r²SCAN+D3(BJ) run on LiH3NBr [P2_1] finished: electron band mass = 0.44 m0
PBEsol run on Al4PbBaO8 [Pm] finished: electron band mass = 0.53 m0
HLE16 run on Zn3Hg2MgTe6 [P3m1] finished: theoretical energy gap = 0.98 eV
PET-MAD-S 1.6+D3(BJ) (machine-learned potential) run on TiPt2S2Se4 [Cm], +4.5% shear strain between [100] and [010] finished: total energy per atom referenced to zero strain = 3.125 meV per atom, shear component of the stress tensor = 1.439 GPa
TPSSh run on ZnLi2GeS4 [Aem2] (remark: doubtful: it includes the strain energy of another functional's geometry) finished: total-energy difference E − E(ordered I-4) = 8.629 meV per atom
r2SCAN run on Ga5Cd3Mg [Fmm2], +1.2% shear strain between [100] and [001] finished: density of states N(E) averaged over approximately E_F ± 0.2 eV = 0.346 states/eV per atom, total energy per atom referenced to zero strain = 0.061 meV per atom, shear component of the stress tensor = 0.122 GPa
GW (G0W0 from HSE06) run on SrBaCs2Te2F2 [P4mm], at 1.5 GPa finished: theoretical energy gap = 2.67 eV
r2SCAN run on AlSn5Co6 [Cmmm], +3.6% biaxial strain in the (010) plane, other dimensions held finished: net magnetization = 0.46 μB/atom
LDA run on ZrTe [I4_1md] finished: mean atomic volume = 23.2 Å³/atom [experiment: ZrTe (P-6m2): volume = 23.68 Å³/atom (diffraction)]
PBEsol run on Zn3LiKO4 [Cm], +1% biaxial strain in the (001) plane finished: reciprocal of the direction-averaged inverse hole effective mass = 1.040 m0, total energy per atom referenced to zero strain = 0.848 meV per atom, average of the two in-plane principal stresses (tension taken as positive) = 1.205 GPa
r2SCAN run on VTiN2 [R-3m] finished: mean atomic volume = 9.1 Å³/atom
DD-r²SCANH run on SeBr3 [Cm], on the lattice of TeBr3 finished: theoretical energy gap = 3.08 eV
PET-MAD-S 1.6 (machine-learned potential) run on Bi2Ba2O7 [C2/m], -2.4% biaxial strain in the (010) plane finished: total energy per atom referenced to zero strain = 3.604 meV per atom, average of the two in-plane principal stresses (tension taken as positive) = -1.118 GPa
PBEsol run on Al2Cu3Co3 [Amm2] finished: theoretical energy gap = 0.00 eV
r2SCAN run on SrPd2CdAl [I-4m2], on the lattice of SrPd2GaAl finished: density of states N(E) averaged over approximately E_F ± 0.2 eV = 0.412 states/eV per atom, modulus of rigidity (Hill average) = 21.96 GPa, Hill-averaged Young's modulus = 61.50 GPa, second-order elastic constant C11 = 124.5 GPa, second-order elastic constant C12 = 74.19 GPa, second-order elastic constant C13 = 102.9 GPa
HSE06 run on K3CsS2 [Ibam] finished: E_f = -1.10 eV/atom